Simulation summary

[r2SCAN+U] PbBiMnO4 (P21/c, #14): K0 = 45 GPa
[DFT-r2SCAN] LiZnGeTaN4 (I-4): K0 = 138 GPa
[DFT-r2SCAN] TiMo3N4 (Fmm2, #42): K0 = 355 GPa
[r2SCAN+rVV10] Hf2ON2 (P1, #1): K0 = 231 GPa
[r2SCAN+U] KFeO2 (Pbca, #61): K0 = 58 GPa
[DFT-r2SCAN] SrLa5BiSe7 (P1): K0 = 58 GPa
[DFT-r2SCAN] GdFeO3 (Pnma): K0 = 190 GPa; vs expt.: bulk modulus = 182 GPa (GdFeO3-type perovskite, isothermal, from high-pressure compression)
[r2SCAN+rVV10] Sr2AuTe (R-3m, #166): K0 = 36 GPa
[r2SCAN+rVV10] Mg3Sb2 (I-42d, #122): K0 = 41 GPa; vs expt.: Mg3Sb2 (trigonal CaAl2Si2-type, P-3m1): bulk modulus = 38 GPa (300 K, equation of state fit to powder XRD)
[r2SCAN+rVV10] HgSe7 (P3121): K0 = 22 GPa
[r2SCAN+rVV10] Sc3Se4 (Pm-3m, #221): K0 = 83 GPa
[DFT-r2SCAN] RbNi2P2 (Cmcm, #63): K0 = 51 GPa